[HSE06] tetragonal Mg₂NiO₃ in P4/mmm, No. 123: net magnetic moment = 0.00 μB/atom
[r2SCAN+rVV10] TeO2 in Pbcn: volume = 15.1 Å³/atom; vs experiment: TeO2 (P41212): volume = 14.70 Å³/atom (diffraction)
[r2SCAN+rVV10] trigonal HgHfSe₂ in P3̄m1, No. 164: volume = 27.6 Å³/atom
[r2SCAN] LiTi16Ta5C14O9 in P1: volume = 10.3 Å³/atom
[r2SCAN+rVV10] FeW4(N3)23NF in P1, (101) surface: surface energy = 0.15 J/m2
[r2SCAN] trigonal Hf₈TlIn₂PbB₆N₂ in P3m1, No. 156: formation energy = -0.92 eV/atom
[r2SCAN] tetragonal Cu₂ZnHfTe₄ in I4̄, No. 82: net magnetic moment = 0.00 μB/atom
[r2SCAN+rVV10] monoclinic Ba₅La₃Sb₆ in P2₁, No. 4 (remark: the magnetic order is undecided): largest atomic moment = 0.15 μB, magnetisation = 0.02 T, size of the spin polarisation at Fermi level = 59 %
[r2SCANh] rhombohedral CaSn(SO₄)₃ in R3c, No. 161: formation energy = -1.80 eV/atom
[r2SCAN] La16Ti15ReGe16 in I-42m: bulk modulus = 65 GPa
[r2SCAN] Fe2Pd5Pt2 in C2/m: volume = 14.6 Å³/atom
[r2SCAN+rVV10] SrPbMo2O8 in I-4: bulk modulus = 79 GPa
[HSE06] BeAlB3O7 in C2221: calculated band gap = 7.78 eV
[r2SCAN+rVV10] trigonal CsNaLiSb in P3̄m1, No. 164: bulk modulus = 14 GPa
[r2SCAN] monoclinic LiTa₂N₃ in C2/m, No. 12: formation energy = -1.29 eV/atom
[HSE06] tetragonal Cu₂ZnSiO₄ in I4̄2d, No. 122: volume = 13.1 Å³/atom
[r2SCAN] monoclinic Rb₂BaCu₄O₈ in C2/m, No. 12: volume = 16.9 Å³/atom
[r2SCAN+rVV10] Hf6Ge7Se7 in P4/nmm: bulk modulus = 102 GPa
[r2SCAN] SrIr4PbGe2Si2 in P4/mmm, (001) surface: surface energy = 0.33 J/m2
[r2SCAN] W6Re2PtC7 in R-3m: formation energy = -0.14 eV/atom
[r2SCAN] Zn2Sn5Te8 in R-3m: volume = 31.9 Å³/atom
[r2SCAN] orthorhombic HfSbN in Cmcm, No. 63: volume = 21.2 Å³/atom
[r2SCAN] orthorhombic Ta₇MoSi₁₆(111) in P222, No. 16: surface energy = 1.99 J/m2
[r2SCAN+U] hexagonal Sr₅V₃O₁₃ in P6₃/m, No. 176: net magnetic moment = 0.00 μB/atom
[r2SCAN] orthorhombic CdIn₂Zr₂S₈ in Imm2, No. 44: net magnetic moment = 0.00 μB/atom
[r2SCAN+rVV10] cubic TlTaO₃(211) in Pm3̄m, No. 221 (remark: may be polar): surface energy = 1.94 J/m2
[r2SCAN] spinel Y2CdS4 in Fd-3m: net magnetic moment = 0.00 μB/atom
[r2SCAN+U] Sr2GaV2O9 in P21/m: largest atomic moment = 0.74 μB, magnetisation = 0.00 T, lead of parallel spins over the best other order = -2 meV per magnetic atom
[the study of doping limits (r2SCAN+rVV10, against HSE06's band edges)] trigonal InGaSbAs in P3m1, No. 156: p-type doping limit above the valence-band top = -0.87 eV, n-type doping limit below the conduction-band bottom = -0.69 eV
[r2SCAN] monoclinic titanium dioxide (TiO₂) in C2/m, No. 12: mean surface energy of the equilibrium shape = 0.37 J/m², share of the equilibrium shape on its main form of face = 62 %, flatness of the equilibrium shape = 2.93, elongation of the equilibrium shape = 1.5, sphericity of the equilibrium shape = 0.68, formation energy of a 5 nm particle = -3.207 eV per atom; vs experiment: TiO2 (rutile, P42/mnm): mean surface energy = 2.2 J/m² (calorimetry)
[r2SCAN+rVV10] CsHf2GeTe2 in P63/mmc: formation energy = -0.99 eV/atom
[r2SCAN] triclinic LiAgCuMg₄In₂AlS₁₀ in P1, No. 1: formation energy = -1.18 eV/atom